First-principles data

Compound & Symmetry & Case & Theory & Remark & Result & observed \\
\hline
CsNiO$_2$ & C2/c, #15 & - & DFT-HSE06 & - & HSE06 band gap 2.95 eV & - \\
VReCl$_6$ & P31m, #157 & - & r2SCAN+U+rVV10 & - & V/N 23.9 Å3/atom & - \\
BeMnCl$_4$ & Pc, #7 & element: Mn & PBEsol+U+V & - & average Hubbard interaction ⟨U⟩ by the linear-response (LR) method 5.00 eV; mean extended Hubbard parameter V for metal–ligand pairs (linear response) 0.13 eV; d-projected weight at the valence-band maximum (VBM) within PBEsol+U+V 8 % & - \\
MoO3 & P4/nmm & - & r2SCAN+rVV10 & - & magnetic moment 0.00 μ_B/atom & - \\
Li$_2$CrCl$_4$ & C2/m, #12 & - & PBEsol+DMFT at 600 K, paramagnetic & - & maximum DMFT instantaneous local moment √⟨m_z²⟩ 4.00 Bohr magnetons; largest long-lived local moment along one axis in paramagnetic DMFT 3.9 Bohr magnetons; DMFT band gap in the paramagnetic phase 1.9 eV & - \\
Ba2CaWH6 & Fm-3m & - & DFT-r2SCAN & - & magnetic moment 0.00 μ_B/atom & - \\
Li$_3$P$_2$O$_2$N$_3$ & Cmc2$_1$, #36 & - & DFT-HSE06 & - & computed band gap 7.14 eV & - \\
CsAgPtTe$_2$ & P2/m, #10 & - & DFT-r2SCAN & - & V/N 33.5 Å3/atom & - \\
Ce$_2$ZrO$_6$ & P-3m1, #164 & - & DFT-r2SCAN & - & bulk elastic modulus 207 GPa & - \\
Dy$_3$CoGaSe$_7$ & P6$_3$, #173 & - & DFT-r2SCAN & 4f moments left out & magnetic moment 0.00 μ_B/atom & - \\
β-CrAsO$_4$ & - & - & r2SCAN+U & the magnetic order is undecided & maximum on-site magnetic moment 2.41 Bohr magnetons; net magnetization 0.52 T; energy of the lowest non-ferromagnetic order relative to the ferromagnetic state -0.3 meV per magnetic atom & - \\
ordered K$_{0.5}$Na$_{0.25}$Li$_{0.25}$O & C2, #5 & - & DFT-r2SCAN & - & volumetric mass density 2.52 g cm⁻³; energy relative to the most stable decomposition products 59 meV atom⁻¹; energy of cohesion 3.20 eV atom⁻¹ & - \\
Hf2RuAu2 & I4/mmm & - & DFT-r2SCAN & - & formation energy -0.64 eV atom⁻¹ & - \\
In$_2$Te$_3$ & Cc, #9 & - & HSEsol & - & V/N 35.3 Å3/atom & In2Te3 (F-43m): volume 35.18 Å³/atom (diffraction) \\
Sr$_2$MnRhO$_6$ & P2$_1$/c, #14 & - & DFT-r2SCAN & - & V/N 11.5 Å3/atom & - \\
Ni$_2$CuAl & Fm-3m, #225 & - & DFT-r2SCAN & - & magnetic moment 0.08 μ_B/atom & - \\
Tl$_2$CuF$_4$ & P2$_1$/c, #14 & - & r2SCAN+rVV10 & - & computed min. direct gap 1.36 eV & - \\
Tl$_2$CdGeTe$_4$ & I-42m, #121 & - & HSEsol & - & V/N 30.9 Å3/atom & volume 31.08 Å³/atom (175 K, diffraction) \\
MgGa2Te4 & P21 & - & DFT-HSE06 & - & computed min. direct gap 2.11 eV & - \\
Fe6Rh2N & I4/mmm & double counting: fixed, kelvin: 600 & PBEsol+DMFT at 600 K with a fixed double counting, paramagnetic & - & E$_g$ (DMFT, paramagnetic) 0.0 eV; largest long-lived local moment along one axis in paramagnetic DMFT 2.6 Bohr magnetons; maximum DMFT instantaneous local moment √⟨m_z²⟩ 2.84 Bohr magnetons & - \\
Ti$_9$Rh$_7$ & Pm-3m, #221 & - & DFT-PBE & - & magnetic moment 0.00 μ_B/atom & - \\
ZnBe3O4 & P-43m & - & r2SCANh & - & formation energy -2.54 eV atom⁻¹ & - \\
Li$_5$BO$_4$ & Pmmn, #59 & - & DFT-r2SCAN & - & magnetic moment 0.00 μ_B/atom & - \\
LaIr & Fm-3m & - & DFT-PBE & - & volumetric mass density 10.59 g cm⁻³; energy of cohesion 6.23 eV atom⁻¹; N(E$_F$) 0.12 per eV per atom & - \\